DFT results

## Zn3In2S6 [P3m1]
revPBE+D3 results
unit-cell edge length a: 3.845 Å
unit-cell parameter c: 18.067 Å
observed: a = 3.87, c = 18.9 Å (X-ray diffraction)

## Pb$_4$V$_2$O$_4$(Se$_2$O$_5$)(SeO$_3$)$_4$ [Fdd2]
HSEsol results
unit-cell edge length a: 12.184 Å
b lattice parameter: 24.935 Å
unit-cell parameter c: 12.991 Å
observed: a = 12.215, b = 25.029 Å (single crystal, 296 K, single-crystal X-ray diffraction, on the paper's own axes)